First-principles data

When CuAlTe2 (I-42d) is measured, the band gap is 2.06 eV.
Task: estimate the G0W0 from HSE06 result for chalcopyrite CuAlTe₂ (cell and ions relaxed in r2SCAN+rVV10).
Answer: calculated bandgap energy 2.7 eV

Q: What does r2SCAN meta-GGA give for tetragonal La₃FeSn (P4mm)?
A: The stiffness matrix element C12 is 34.1 GPa and the stiffness matrix element C44 is 21.4 GPa.

Task: estimate the r2SCAN meta-GGA result for a random alloy of Gd0.875Bi0.125VO4 (I41/amd).
Answer: spin magnetisation per atom 0.00 μ_B/atom

Q: What does r2SCAN+rVV10 give for a film of orthorhombic AlGaN₂(010) [wurtzite (10-10)] on SiO₂(001) (I4̄2d)?
A: The separation work is 0.90 J m⁻² and the interfacial dipole energy is -0.70 eV.